Computed values

* spinel MgGa2O4 (space group Fd-3m), +4.5% biaxial strain in the (001) plane: revPBE volume 11.6 A^3/atom
* monoclinic AlO7Si2Y (space group C2, #5): PBE volume 11.2 A^3/atom
* monoclinic AlAsBi3Ga2In (space group Cm, #8), +1% uniaxial strain along [010]: PET-OMat-S (machine-learned potential) volume 32.6 A^3/atom
* cubic germanium(IV) nitride (Ge3N4) (space group I-43d, #220): PBE+rVV10L volume 11.5 A^3/atom
* tetragonal La2MoSbSe2 (space group P-4m2, #115), at 3 GPa: LDA volume 24.3 A^3/atom
* trigonal copper gallium disulfide (CuGaS2) (space group P3m1, #156), -1% biaxial strain in the (0001) plane: PET-OMat-S (machine-learned potential) volume 19.1 A^3/atom [measured: unstrained CuGaS2 (I-42d): volume = 18.72 Å³/atom (diffraction)]
* trigonal C2PbSi (space group P3m1, #156), -1.5% biaxial strain in the (10-10) plane: LDA volume 13.4 A^3/atom
* AlIn3SbP3 (space group R3m): PBEsol volume 26.1 A^3/atom
* orthorhombic BaBiMnPb (space group Imm2, #44): MACE-MPA-0 (machine-learned potential) volume 33.5 A^3/atom
* rhombohedral Cd2S5Zn3 (space group R3m, #160), +3.6% biaxial strain in the (0001) plane: PET-OMAD-S (machine-learned potential) volume 22.3 A^3/atom
* orthorhombic CoFe (space group Cmmm, #65), -0.5% uniaxial strain along [001]: PBEsol volume 10.9 A^3/atom [measured: unstrained CoFe (Pm-3m): volume = 11.66 Å³/atom (diffraction)]
* GePb5 (space group P3m1): PBEsol volume 37.6 A^3/atom
* orthorhombic CoRu3 (space group Pmm2, #25): PBEsol volume 12.6 A^3/atom
* tetragonal Mg3S2Se (space group I4/mmm, #139): TPSS volume 18.8 A^3/atom
* rhombohedral SSeSn2 (space group R-3m, #166): CHGNet 0.3.0 (machine-learned potential) volume 26.4 A^3/atom
* monoclinic C7Ge5 (space group Cm, #8), -1.5% biaxial strain in the (010) plane: r2SCAN volume 12.0 A^3/atom